r²SCAN run on W-Mo compound WMo₆ (space group R3̄) finished: calculated electronic band gap = 0.00 eV
rev-vdW-DF2 run on scandium indium nitride (ScInN₂) (space group Pmmn), (010) slab, 6.9-Å-thick slab finished: calculated electronic band gap = 1.26 eV
LDA run on Ta (space group Im-3m), (111) surface, 3.8 Å film finished: calculated electronic band gap = 0.00 eV [expt.: bulk Ta (Im-3m): band gap = 0 eV (a metal, no gap)]
PBE0@PBE run on CO₃Sr (space group Pnma), (110) slab, 5.6-Å-thick slab finished: calculated electronic band gap = 6.00 eV
LDA run on In2GaP2As (space group P3m1), (11-20) surface, 6.2 Å film finished: calculated electronic band gap = 0.46 eV
HSE06@PBE run on CdZn2S2Se (space group I-4m2) finished: calculated electronic band gap = 2.30 eV
HSEsol run on cadmium zinc telluride (CdZnTe₂) (space group P3m1), (112̄0) slab, 9.0-Å-thick slab finished: calculated electronic band gap = 2.45 eV
PBE run on Th2S3-type O₃Ti₂, (100) slab, 11.8-Å-thick slab finished: calculated electronic band gap = 0.00 eV [expt.: bulk O3Ti2 (corundum, R-3c): band gap = 0.2 eV (approximate, semiconducting phase below 390 K)]
r²SCAN run on antifluorite Li₂S finished: calculated electronic band gap = 3.87 eV
HSE06@PBE run on gallium aluminum arsenide (Ga₂AlAs₃) (space group Cmc2₁), (110) slab, 11.8-Å-thick slab finished: calculated electronic band gap = 1.95 eV
PBE run on WAlAs (space group I4mm), (110) surface, 4.6 Å film finished: calculated electronic band gap = 0.00 eV
HSE06 run on SnSi (space group F-43m) finished: calculated electronic band gap = 1.12 eV
HSE06 run on potassium chloride (KCl), (110) slab, 11.3-Å-thick slab finished: calculated electronic band gap = 5.50 eV [expt.: bulk KCl (Fm-3m): band gap = 8.7 eV]
HSE06@PBE run on Ba₃Ca₂Mo₂O₁₂Sr (space group P4̄m2) finished: calculated electronic band gap = 3.92 eV
LDA run on Mo₂S₃Se (space group Cm), two-dimensional structure, 4-layer stack finished: calculated electronic band gap = 0.29 eV [expt.: Mo2S3Se (alloy, P63/mmc): optical gap = 1.79 eV (1 layer, photoluminescence)]
PBE run on InGa2AlP3As (space group Cm) finished: calculated electronic band gap = 0.70 eV